Experimentally, Na5Al3F14 (P4/mnc) has a volume of 11.63 Å³/atom (diffraction). According to r2SCAN meta-GGA, chiolite Na5Al3F14 has a volume per atom of 11 A^3/atom. At the r2SCAN+rVV10 level, trigonal SrAlGeH (space group P3m1) shows a volume per atom of 19 A^3/atom.